First-principles data

Ba2N [#162]; DFT (r2SCAN); atomic volume 30 Å3/atom; vs expt.: Ba2N (R-3m): volume = 35.03 Å³/atom (293 K, diffraction)
Li7CaCu [#99]; DFT (r2SCAN); net magnetic moment μ 0.0 μ_B/atom
ScOCl [Pmmn]; r²SCAN+D4; atomic volume 19 Å3/atom
PtSnS [#29]; r²SCAN+rVV10; effective hole mass m_h* along the direction of largest mass 0.76 m0; energy separation to the next band at the valence band maximum 0.73 eV; closest approach in energy of the next band to the lowest conduction band in the vicinity of the CBM 0.26 eV; minimum VB1–VB2 splitting over states near the VBM 0.19 eV; largest effective mass of either carrier type along any direction 0.76 m0
tetradymite-type Sb2Te2Se [R-3m]; hybrid DFT (HSE06); calculated minimum vertical gap between the valence and conduction bands 0.39 eV; vs expt.: band gap = 0.34 eV (296 K, optical transmission)
AlB2-type DyGa2; DFT (r2SCAN); calculated density 8.10 g/cm³; decomposition energy ΔE_d (compound minus competing phases) -75 meV/atom; DOS(E_F) 0.35 per eV per atom
TiTa2S6 [#162]; DFT (r2SCAN); net magnetic moment μ 0.0 μ_B/atom
AgYS2 [I41md]; r²SCAN, averaged at 300 K; ⟨m_h*⟩ 0.604 m0
Th3TlC [Pm-3m]; DFT (r2SCAN); solar absorptance α_s (flat surface) 40 %; plasmonic quality factor −ε_1/ε_2 at 450 nm 0.30; R(450 nm) 55 %; absolute reflectance anisotropy between polarizations at 450 nm 0 points
SrPtCd [#189], wavelength: 633, thickness: 10; DFT (r2SCAN); smallest principal plasma frequency ħω_p 3.97 eV; R(633 nm) 65 %; plasmonic quality factor −ε_1/ε_2 at 633 nm 0.70; L* 81; red–green coordinate a* 0.00; b* color value (+ yellow, − blue) 16
Pr2Ni5B4 [#12]; DFT (r2SCAN) (remark: 4f moments left out); net magnetic moment μ 0.0 μ_B/atom
LiCaYN2 [#156]; r²SCAN+rVV10; lowest zone-center optical phonon frequency 136 cm-1; wavenumber of the highest vibrational mode at the Brillouin zone center with TO–LO splitting 623 cm-1; mean polar phonon frequency 269 cm-1
AgBiS2 [#227]; DD-r²SCANH with spin-orbit coupling; DD-r²SCANH direct–fundamental gap difference E_g,dir − E_g 0.63 eV
Ca2SnGe3Te6 [#6]; a switching path; ideal polarisation reversal field 5.3 MV/cm
BaHfN2 [#129]; r²SCAN+rVV10; net magnetic moment μ 0.0 μ_B/atom
K2TeCl4 [#123]; DFT (r2SCAN); E_f -1.5 eV/atom
RbBSe2 [#15]; r²SCAN+rVV10; calculated minimum vertical gap between the valence and conduction bands 2.69 eV
BaNbO2N [Pmc21]; DFT (r2SCAN); average electron effective mass 1.13 m0
Mg13Zn5Te6O36 [#1]; DFT (r2SCAN); average electron effective mass 0.40 m0
GaTeBr [#58]; hybrid DFT (HSE06); calculated band-gap energy 2.9 eV
RbRhTe2 [#166]; r²SCAN+rVV10; calculated density 6.37 g/cm³; decomposition energy ΔE_d (compound minus competing phases) 18 meV/atom; cohesion energy 3.63 eV/atom
Nb3B2N [Cmmm]; DFT (r2SCAN); E_f -0.9 eV/atom
ilmenite NaSbO3, gap: HSE06, wavelength: 589, thickness: 500; r²SCAN with independent particles and HSE06's gap, where absorption reaches 1 per μm (remark: by direct transitions alone, 0.41 eV above the indirect gap); threshold energy hν for an absorption coefficient of 1 per micron 5.10 eV
Ca2Pd2CuGe3 [#38]; DFT (r2SCAN); E_f -0.6 eV/atom